Computed values

With r²SCAN+U with the gap of HSE06, with independent particles, we obtain for Y3CuO6 in P-1 an optical constant k of the film at 365 nm of 0.81 and a real part of the film's complex refractive index at 365 nm of 2.37.
Calculations on the (3 0 -1) facet of ordered CdGeAs1.5P0.5 in C2 with r2SCAN yield an E_surf of 0.62 J/m2.
Calculations on AgZnInTe3 in I-42d with r2SCAN yield an optical dielectric constant calculated with r2SCAN of 9.09.
With r2SCAN, we obtain for AgCdInSe3 in C2221 an E_form of -0.61 eV atom⁻¹.
Calculations on Ag2MgGeSe4 in I-4 with HSE06 yield a computed band gap of 1.56 eV.
With r2SCAN, we obtain for the (0001) facet of Ga2Al4O9 in P-3c1 an E_surf of 1.52 J/m2.
Calculations on KY2CuS4 in Cmcm with HSE06 yield a magnetic moment per atom of 0.00 Bohr magnetons per atom.
Calculations on chalcopyrite cadmium silicon diarsenide with HSE06 yield a computed lowest direct bandgap of 1.51 eV. In the lab, it shows a band gap of 1.55 eV.
With r2SCAN, we obtain for Zr3SnO in Cmcm a calculated density of 7.45 g/cc, a formation energy ΔE_cp relative to the most competing phases of 98 meV/atom, a cohesive energy E_c of 6.05 eV atom⁻¹ and a N(E_F) of 0.56 per eV per atom.
With AMSET without the carriers' screening of phonons (r²SCAN's bands fitted to HSE06's, with spin-orbit coupling), we obtain for rhombohedral zinc thioindate in R3m an n-type carrier mobility at 600 K computed with AMSET of 62 cm2/V·s, a (S²σ)_max (n-type, T = 600 K, AMSET) of 3.1 μW/(cm K²), a thermoelectric power from AMSET for 10¹⁹ electrons/cm³ at 600 K of -189 μV K⁻¹, a maximum n-type thermoelectric figure of merit at 600 K for an assumed κ_L of 0.16, an electron mobility μ_e at 600 K along the second-highest-mobility axis (AMSET) of 62 cm2/V·s and a Fröhlich scattering rate for electrons in the pristine material at 600 K of 118.4 per ps.
With PBEsol, we obtain for rhombohedral trinickel carbide a calculated density of 8.24 g/cc, a formation energy ΔE_cp relative to the most competing phases of 15 meV/atom and a N(E_F) of 0.71 per eV per atom. Experiment gives Ni3C (trigonal, R-3c) a density of 7.957 g/cm³.
With r2SCAN, we obtain for the (100) surface of RbAlSi3O8 in P-1 an ionization potential of 5.95 eV.
With r2SCAN, we obtain for Ag2MgSiSe3S in Pc a modulus of elasticity in shear of 15 GPa and a Young's modulus of elasticity of 41 GPa.
With HSE06, we obtain for ordered ZnTe0.5S0.5 in I-42d an E_form of -0.76 eV atom⁻¹.
Calculations on the (01-12) facet of BaGa2As2O7 in R32 with r2SCAN yield an E_surf of 0.78 J/m2.
Calculations on ordered BaZr0.75Ti0.25O3 in P4/mmm with G0W0@r²SCAN, with spin-orbit coupling where it matters, averaged at 300 K, over all directions yield an average effective mass of holes in one-shot GW of 2.83 m_0.
With r2SCAN, we obtain for La3IrSn in Pnma a hyperbolic window width ΔE of 0.00 eV, a C*_ab of 3, a perceptual lightness L* of 75, a CIE a* of 1, a CIELAB b* of 3 and a lowest of the three principal plasma energies of 2.11 eV.
Calculations on CaVO2 in R-3m with HSE06, on the structure from r²SCAN+U yield an ε_∞ of 4.45.
Calculations on beta-GaSe in P63/mmc (temperature: 600, carriers: electrons, doping: 19) with r2SCAN yield a thermoelectric power factor (PF) anisotropy ratio, best/worst axis, with electron doping optimised for the best axis (AMSET, T = 600 K) of 1.4, a maximum n-type thermoelectric figure of merit at 600 K for an assumed κ_L of 1.05, a deformation potential Ξ of the conduction band of 3.1 eV and a clamped-ion permittivity ε_∞ used for AMSET transport calculations of 6.8.
With r2SCAN, we obtain for zircon-type NbBO4 a modulus of elasticity in shear of 158 GPa and a Young's modulus of elasticity of 399 GPa.
With r²SCAN+rVV10, we obtain for palladous sulfate (PdSO4) in C2/c a magnetic moment per atom of 0.00 Bohr magnetons per atom.
Calculations on NbV2S in I-42m with r2SCAN yield an E_form of -0.56 eV atom⁻¹.
With Boltzmann equation in r²SCAN+rVV10, with Na's mass set to 6.9, we obtain for NaZn2InTe4 in I-42m (temperature: 300, mass of: Na, mass: 6.9) a wave-like tunneling fraction of the lattice thermal conductivity at room temperature from the Boltzmann transport equation in r2SCAN with the mass of one element altered of 4.62 %, a Γ_4ph/Γ_total of heat-carrying phonons at room temperature (r2SCAN, BTE, mass of one element changed) of 22.2 %, a mean free path above which phonons carry half of the heat at room temperature (Boltzmann transport equation, r²SCAN, altered mass for one element) of 17.2 nm, a κ_L along a at room temperature (BTE, r2SCAN, one element's mass modified) of 1.85 W/m·K, a b-axis lattice thermal conductivity at room temperature (BTE, r2SCAN) with the atomic mass of one element changed of 1.85 W/m·K and a κ_ph ∥ c (300 K, phonon BTE, DFT-r2SCAN, modified mass for one element) of 1.42 W/m·K.
Calculations on CaSi2O5 in P-1 with r2SCAN yield a calculated density of 3.55 g/cc, a formation energy ΔE_cp relative to the most competing phases of 62 meV/atom and a cohesive energy E_c of 6.32 eV atom⁻¹.